Calculated properties

We ran GGA-PBE on MoTaS3Se (space group P-6m2, no. 187) (using the MoReS3Se cell parameters) and found that its largest atomic spin magnetic moment is 0.000 Bohr magnetons.

When wurtzite CdS (space group P63mc, no. 186) ((0001) biaxial strain, ε = +0.75%) is calculated with GGA-PBE, the V/N is 26.4 Å3/atom. Experimentally, unstrained CdS (P63mc) has a volume of 25.12 Å³/atom (diffraction).

When InBSb2 (space group P3m1) is calculated with GGA-PBEsol, the near-Fermi-level density of states (DOS, window half-width ≈ 0.2 eV) is 0.246 states/eV per atom and the Fermi-surface average of v_F is 5.041 10⁵ m/s.

We ran r²SCAN on simple cubic Sn and found that its ρ is 6.892 g/cm³, its nearest-neighbor distance averaged over all atoms is 3.058 Å, its a is 3.058 Å and its ⟨d_NN⟩ (Sn site, 6-fold coordination) is 3.058 Å. When Sn (phase not stated) is measured, the density is 7.3 g/cm³ (293 K, higher of two allotrope values).

When Ta2Nb2AsBi3 (space group C2, no. 5) ((001) biaxial strain, ε = -1%) is calculated with GGA-PBE, the near-Fermi-level density of states (DOS, window half-width ≈ 0.2 eV) is 0.261 states/eV per atom.

We ran RPBE on lambda-WFe2 (remark: doubtful) and found that its computed energy gap is 0.00 eV.

We ran r²SCAN on Mo3ReS8 (space group P-6m2) (at 1.5 GPa) and found that its near-Fermi-level density of states (DOS, window half-width ≈ 0.4 eV) is 0.233 states/eV per atom.

When HfTi2V2N5 (space group R-3m) is calculated with GGA-PBEsol, the V/N is 9.4 Å3/atom.

When rocksalt RbI (P = 4.5 GPa) is calculated with rSCAN, the hole effective mass (harmonic mean over directions) is 0.838 mₑ.

We ran GGA-PBE on TiTaNb2Ru4 (space group Amm2, no. 38) (P = 4 GPa) and found that its near-Fermi-level density of states (DOS, window half-width ≈ 0.2 eV) is 0.933 states/eV per atom.

When B4P2AsSb (space group Pmm2, no. 25) (+2% [001] uniaxial strain) is calculated with GFN1-xTB (tight binding), the E(ε) − E(0) is 3.673 meV atom⁻¹ and the uniaxial stress (tension positive) is 4.467 GPa.

We ran GGA-PBE on rock-salt LaP (space group Fm-3m) (+2.4% biaxial strain in the (001) plane) and found that its lowest optical-branch frequency at the BZ center (negative for an imaginary mode) is 114.2 cm-1.

When InNbO4 (space group Cmmm, no. 65) ((010) biaxial strain, ε = +3.6%) is calculated with GGA-PBEsol, the V/N is 13.0 Å3/atom. When unstrained InNbO4 (P2/c) is measured, the volume is 11.96 Å³/atom (diffraction).

We ran DFT-LDA on TiMoSi4 (space group Amm2, no. 38) ((001) biaxial strain, ε = +2%) and found that its near-Fermi-level density of states (DOS, window half-width ≈ 0.2 eV) is 0.691 states/eV per atom.

We ran r²SCAN on ordered AlP0.5Sb0.5 (space group P3m1, no. 156) (under uniaxial strain of -1.5% in the [11-20] direction, other dimensions fixed) (remark: without LO-TO splitting) and found that its ω_max(Γ) is 421 cm-1.

We ran WC on Co3NiSi8 (space group Pmmm, no. 47) and found that its near-Fermi-level density of states (DOS, window half-width ≈ 0.4 eV) is 0.265 states/eV per atom.

We ran r²SCAN on ZrTi (space group Pm-3m) (on the lattice of ZrRh) and found that its near-Fermi-level density of states (DOS, window half-width ≈ 0.2 eV) is 1.702 states/eV per atom and its Fermi-surface average of v_F is 3.694 10⁵ m/s.

We ran GGA-PBE on NbWS2Se2 (space group P3m1, no. 156) ((0001) biaxial strain, ε = -1.6%) and found that its computed energy gap is 0.00 eV.

We ran LAK on SnGeSi (space group C2/m, no. 12) (remark: doubtful: it includes the strain energy of another functional's geometry) and found that its formation energy is 0.13 eV atom⁻¹.

We ran MACE-MPA-0 (machine-learned potential) on WVC2 (space group Pmm2, no. 25) and found that its lowest optical-branch frequency at the BZ center (negative for an imaginary mode) is 175.1 cm-1.

When LaIn3 (space group Pm-3m) is calculated with DFT-LDA, the formation energy is -0.55 eV atom⁻¹. As measured, it has a formation enthalpy of -49.94 kcal/mol (AuCu3 type, 298 K, DTA).

We ran DFT-LDA on NaSbP2 (space group Fd-3m, no. 227) and found that its V/N is 45.1 Å3/atom.

We ran GFN1-xTB (tight binding) on ordered Ge0.5Si2.5N4 (space group R-3m, no. 166) (P = 3 GPa) and found that its computed energy gap is 2.22 eV.

When Al3P2As (space group P3m1, no. 156) (-1.5% [0001] uniaxial strain) is calculated with GGA-PBEsol, the E(ε) − E(0) is 2.117 meV atom⁻¹ and the uniaxial stress (tension positive) is -2.083 GPa.

When AlB3N4 (space group Imm2) (at 1.5 GPa) is calculated with PBEsol+D3(BJ), the V/N is 8.9 Å3/atom.

When an atomically thin sheet of SbVSe4 is calculated with GGA-PBE (remark: doubtful), the spin polarisation near the Fermi level is 38.17 %.

We ran rev-vdW-DF2 on K3BaSe2I (space group P4/mmm) (on the lattice of K3BaSe2Br) (remark: without LO-TO splitting) and found that its ω_max(Γ) is 166 cm-1.

When K2TeCl6 (space group Fm-3m) is calculated with HSE06@PBE, the computed smallest valence-to-conduction band gap at the same k-point is 3.419 eV.

We ran r²SCAN+D3(BJ) on TiSnS2Se2 (space group P3m1, no. 156) (using the HfSnS2Se2 cell parameters) and found that its hole effective mass (harmonic mean over directions) is 0.240 mₑ.

When Sr2RhO4 (space group I4/mmm, no. 139) (P = 15 GPa) is calculated with GGA-PBE, the computed energy gap is 0.00 eV.

When NiCu2Al3 (space group Fmm2, no. 42) is calculated with PET-OMat-S (machine-learned potential) (remark: without LO-TO splitting), the ω_max(Γ) is 373 cm-1.

We ran SevenNet-l3i5 (machine-learned potential) on Ga4Al2N3As3 (space group P3m1) and found that its lowest optical-branch frequency at the BZ center (negative for an imaginary mode) is 34.77 cm-1.